Simulation summary

[r2SCAN] SnSSe, 2D sheet (remark: doubtful): electron affinity = 5.36 eV
[LDA] CuSnSb2 [R3m]: density = 6.284 g/cm³, mean distance to the nearest neighbour = 2.582 Å, lattice constant a = 4.241 Å, lattice constant c = 21.67 Å, mean distance from the Cu site to its 4 nearest neighbours = 2.508 Å
[LCBOP (force field)] cubic diamond (C), under biaxial strain of +3.6% in the (001) plane (remark: without LO-TO splitting): highest zone-center phonon = 1147 cm-1 [measured: unstrained C (diamond, Fd-3m): highest zone-centre phonon 1332 cm⁻¹ (single crystal, T2g, Raman)]
[GFN1-xTB (tight binding)] Sn5SiGe6 [P3m1], under biaxial strain of -3% in the (11-20) plane: volume = 26.8 Å³/atom
[PBE+D3(BJ)] NbSeTe [P-6m2]: formation energy = -0.63 eV/atom
[PBE] Pt7NiGeSi7 [Pm]: lattice constant a = 8.218 Å, lattice constant b = 3.606 Å, lattice constant c = 8.222 Å, density = 11.57 g/cm³, mean distance to the nearest neighbour = 2.413 Å, β of the conventional cell = 93.61 °
[PBEsol] Zr2FeCu3 intermetallic [R-3m] (remark: doubtful): formation energy = -0.12 eV/atom
[rev-vdW-DF2] hafnium titanium sulfide (HfTiS4) [P2/m]: lowest optical phonon at the zone centre (negative if imaginary) = -48.23 cm⁻¹
[rigid-ion Morse (force field)] cassiterite (SnO2), under biaxial strain of +1% in the (110) plane: energy relative to the unstrained cell = 3.746 meV/atom, mean in-plane stress, positive in tension = 4.899 GPa
[SevenNet-l3i5+D3(BJ) (machine-learned potential)] strontium hafnium tin oxide (Sr2HfSnO6) [P4/mcc]: highest zone-centre vibration of the computed cell = 795.7 cm⁻¹, energy relative to the I4/m order = 4.346 meV/atom
[MACE-MPA-0 (machine-learned potential)] Ni3Ag3Sn2 [Pmm2]: bulk modulus = 99 GPa
[PBE] L10 NiFe [P4/mmm]: volume = 11.3 Å³/atom [measured: volume 11.49 Å³/atom (diffraction)]
[revPBE+D3(BJ)] Ag3Cl2Br [P-6m2] (remark: doubtful): hole mass (harmonic mean over directions) = 1.204 m_e
[PBE] VReIrPt intermetallic [Pmm2], under biaxial strain of -3% in the (001) plane: density of states within about 0.2 eV of the Fermi level = 0.578 states/eV per atom, mean Fermi velocity = 4.360 10⁵ m/s, energy relative to the unstrained cell = 57.78 meV/atom, mean in-plane stress, positive in tension = -22.28 GPa
[MACE-MPA-0 (machine-learned potential)] indium copper oxide (InCuO) [P2/c], uniaxially strained by +3% along [100] (remark: doubtful: it relaxed to a cell whose proportions differ from the given one's by over 8%): energy relative to the unstrained cell = 1.063 meV/atom, uniaxial stress, positive in tension = 0.623 GPa
[PBEsol] hafnium zirconium oxide (HfZr3O8) [Amm2], under biaxial strain of +3% in the (001) plane: energy relative to the unstrained cell = 33.14 meV/atom, mean in-plane stress, positive in tension = 15.73 GPa
[HSE06] scandium aluminum nitride (Sc5AlN6) [C2/m]: calculated smallest direct gap = 1.498 eV
[MACE-MPA-0 (machine-learned potential)] sodium copper aluminum sulfide (NaCuAlS3) [Imm2] (remark: without LO-TO splitting): highest zone-center phonon = 409 cm-1
[r2SCAN] Mn3AlC [Pm-3m]: magnetic moment = 1.85 μB/atom [measured: net moment 0.72 μB/atom (extrapolated to 0 K, from the saturation magnetisation, on an induction-melted alloy)]
[r2SCAN+rVV10] Fe4Co3Pt intermetallic [Im-3m]: density of states within about 0.2 eV of the Fermi level = 0.760 states/eV per atom, spin polarisation near the Fermi level = -62.33 %, largest spin moment on one atom = 3.143 μB
[PBE] HfZrGe2O8 [C2/m], uniaxially strained by +1% along [010]: lattice constant a = 9.379 Å, lattice constant b = 6.225 Å, lattice constant c = 4.690 Å, density = 6.587 g/cm³, mean distance to the nearest neighbour = 1.962 Å, shortest distance from Hf to its first shell of neighbours = 2.060 Å
[PBEsol] ilmenite-type LiAsO3: static dielectric constant = 10.5
[PBEsol] CPb3 [P-4m2], under biaxial strain of +1% in the (001) plane: volume = 27.2 Å³/atom
[PBE] BaPbZr2O6 [Pmm2], +3% biaxial strain in the (100) plane: volume = 15.7 Å³/atom